Compound; Space group; System; observed; Theory; Remark; Result
cubic stannous tungstate; -; -; -; r2SCAN meta-GGA; with spin-orbit coupling; decomposition energy ΔE_d (compound minus competing phases) 32 meV atom⁻¹
Li7Ti16N24; Cmmm; -; -; r2SCAN meta-GGA; -; enthalpy of formation -1.57 eV atom⁻¹
Ba3Sc2Te2O12; P-4m2; -; -; r2SCAN meta-GGA; -; enthalpy of formation -2.62 eV atom⁻¹
Ba4 O1 Zn2(001) surface; P4/nmm; -; -; r2SCAN meta-GGA; on the BaO side of (001), N next to Ba, H to O; adsorption energy ΔE_ads of NH3 dissociated into neighboring fragments, calculated with r2SCAN -0.54 eV
Ge1 S3 Si1; P21/c; -; -; r2SCAN+rVV10; -; "density 2.82 g/cm^3; decomposition energy ΔE_d (compound minus competing phases) 26 meV atom⁻¹; cohesive energy E_c 4.17 eV atom⁻¹"
Cd1 Pb2 S3; Pnma; -; -; r2SCAN+rVV10; -; compression modulus 32 GPa
Ba7 Bi1 Cu4 Ir4 O24; P1; -; -; r2SCAN+U; -; "density 8.00 g/cm^3; decomposition energy ΔE_d (compound minus competing phases) 26 meV atom⁻¹; total density of states (TDOS) at E_F 0.07 per eV per atom"
MnNi2Ag3; Fd-3m; -; -; r2SCAN meta-GGA; -; magnetic moment 0.72 μ_B/atom
Bi2 Cs1 Cu1 Se4; Cmc21; -; -; r2SCAN+rVV10; -; "modulus of rigidity (G) 16 GPa; elastic modulus (E) 42 GPa"
Bi2SF4; R-3m; (0001) surface, atoms: as cut; -; r2SCAN+rVV10; -; "ionization energy (IE) calculated with a semilocal XC functional 7.70 eV; electron affinity χ from a semilocal functional 4.95 eV"
Ac3 Mn1 Si5; P-62m; neutral Mn monovacancy, under manganese-rich conditions; -; r2SCAN meta-GGA; -; formation energy E_f 0.50 eV
Mg1 Sc2 Te4; Pnma; -; -; r2SCAN+rVV10; -; magnetic moment 0.00 μ_B/atom
MgZn3O4; Cmcm; -; MgZn3O4 (alloy, P63mc): band gap = 3.83 eV (film, optical absorption); r2SCAN meta-GGA; -; calculated bandgap energy 1.92 eV
Nb4 O7; P-1; -; -; r2SCAN meta-GGA; -; magnetic moment 0.00 μ_B/atom
double perovskite tricalcium tellurate; -; -; -; derived from HSE06, and from the study of self-trapping (r2SCAN, with the carrier's self-interaction removed), with any spin-orbit correction; -; calculated electron polaron level relative to the valence band maximum, with any spin-orbit correction to E_g 2.92 eV
Li10 Lu10 O19; Imm2; -; -; r2SCAN meta-GGA; -; enthalpy of formation -3.08 eV atom⁻¹